- CrRbI$_3$ (P$\bar{1}$): r2SCAN+rVV10 ρ 4.58 g/cm^3, cohesive energy 2.79 eV/atom
- Cu$_6$W$_5$Ti$_3$ (P4mm): GGA-PBE mean atomic volume 14.5 Å³/atom
- Ga$_2$AgNaTe$_4$ (I$\bar{4}$m2): HSEsol E$_f$ -0.47 eV/atom
- ZnO$_2$H$_2$ (P2$_1$): r2SCAN+rVV10 minimum principal piezoelectric strain coefficient for a field along the polar axis -0.9 pC/N, max. thickness-shear k² 11.9 %, maximum effective transverse piezoelectric coefficient e$_{31}$,f 0.47 C m⁻², largest ratio of the squared effective piezoelectric coefficient e$_{31}$,f to the absolute permittivity 3.3 GPa
- matlockite-type BaClF (P4/nmm): GGA-PBE mean atomic volume 24.0 Å³/atom; vs lab value: volume 23.56 Å³/atom (diffraction)
- AlNiLuSi$_2$ (I$\bar{4}$m2): r²SCAN E$_f$ -0.60 eV/atom
- Cu$_2$PtTe (F$\bar{4}$3m), no spin: r²SCAN ρ 11.68 g/cm^3, cohesive energy 3.74 eV/atom, density of states at the Fermi energy 0.381 per eV per atom
- CrMnRbF$_6$ (F$\bar{4}$3m): r²SCAN largest atomic magnetic moment 4.21 μ_B, magnetization 0.71 T, ferromagnetic stabilization energy relative to the lowest competing magnetic order 10 meV per magnetic atom
- Rb$_2$O (P4$_2$/mnm): r2SCAN+rVV10 mean atomic volume 29.4 Å³/atom; vs lab value: Rb2O (Fm-3m): volume 25.52 Å³/atom (diffraction)
- Cu2ScAlS4 (I-4): r²SCAN formation energy ΔE$_{cp}$ relative to the most competing phases 81 meV per atom
- TlB$_2$F$_7$ (Pa$\bar{3}$): an optimally tuned hybrid (PBE-based) tuned short-range exact-exchange admixture 66.5 %, spread of the Wannier function used for tuning 2.37 Å²
- Pd$_2$B (Pnnm): the RPA on formation and cohesion (on PBEsol's orbitals) RPA formation energy -0.26 eV/atom, RPA atomization energy per atom 4.45 eV/atom
- LiOsWO6 (P-421m): r²SCAN largest atomic magnetic moment 0.97 μ_B, magnetization 0.00 T, ferromagnetic stabilization energy relative to the lowest competing magnetic order -144 meV per magnetic atom
- HfYSi (I4/mmm): r²SCAN calculated band gap 0.00 eV
- BiCaO$_2$Br (P2$_1$/m): r2SCAN with spin-orbit coupling r²SCAN spin-splitting energy ΔE at the VBM 0.000 meV, Rashba parameter at the VBM (r2SCAN) 0.00 eV Å, CB-edge spin splitting Δ$_c$ from r2SCAN 0.000 meV, CBM Rashba splitting parameter calculated with r²SCAN 0.00 eV Å, valley splitting Δ$_v$ of the valence band edge at the r²SCAN level 0.000 meV
- TcZnCu$_2$O$_6$ (P1): r²SCAN ρ 6.07 g/cm^3, formation energy ΔE$_{cp}$ relative to the most competing phases 82 meV per atom, cohesive energy 4.43 eV/atom, density of states at the Fermi energy 0.07 per eV per atom
- TlHg2AsBr2 (I-42d): r2SCAN+rVV10 E$_f$ -0.41 eV/atom
- K3YbV2O8 (P-3m1): the Hubbard-I limit (on PBEsol, with multiplets scaled to measurement) valence-band-to-4f charge-transfer energy 4.1 eV, mean lanthanide oxidation state in the Hubbard-I limit 3
- Ta$_2$CuO$_6$ (Immm): GGA-PBE total magnetic moment per atom 0.00 μ_B/atom
- EuZr$_{2}$NbN$_{4}$ (P6$_{3}$/mmc, hexagonal): r²SCAN (remark: the magnetic order is undecided) total magnetic moment per atom 0.88 μ_B/atom
- MnLaO$_3$ (P2$_1$/c): r2SCAN+U ρ 6.60 g/cm^3, formation energy ΔE$_{cp}$ relative to the most competing phases -36 meV per atom; vs lab value: MnLaO3 (Pnma): density 6.84 g/cm³
- Mn$_8$Na$_3$As$_3$Te$_5$ (Pmm2): r2SCAN+rVV10 total magnetic moment per atom 0.00 μ_B/atom
- La2ScCu2 (P4/mbm): GGA-PBE total magnetic moment per atom 0.00 μ_B/atom
- PdRhEu$_2$ (Amm2): GGA-PBE E$_f$ -0.53 eV/atom
- Cm$_2$SeF$_4$ (R$\bar{3}$m): r²SCAN largest atomic magnetic moment 6.46 μ_B, magnetization 0.00 T, ferromagnetic stabilization energy relative to the lowest competing magnetic order -3 meV per magnetic atom
- AuRhLu$_2$Sb$_2$ (I$\bar{4}$2d): GGA-PBE E$_f$ -0.91 eV/atom
- RaF2 (P4/nmm): r²SCAN E$_f$ -4.03 eV/atom
- In$_6$Pt$_2$Pd$_3$ (P4/mmm): GGA-PBE shear elastic modulus 27.9 GPa, modulus of elasticity 77 GPa
- HfGa$_2$O$_4$ (P2/m), compare: mixture: BEEF-vdW energy of formation ΔE$_f$ at the BEEF-vdW level -2.370 eV/atom, BEEF-vdW ensemble spread in E$_{form}$ 0.221 eV/atom, spread in the energy relative to the mixture of competing phases 24 meV per atom, ensemble fraction with E < E(competing-phase mixture) 60 %
- Rh$_2$Se$_3$ (Pbcn): r²SCAN mean atomic volume 18.3 Å³/atom
- CuTlO$_2$ (Cmcm): r2SCAN+rVV10 shear elastic modulus 13 GPa, modulus of elasticity 35 GPa
- WCrSr$_2$O$_6$ (C2/m): r2SCAN+U total magnetic moment per atom 0.00 μ_B/atom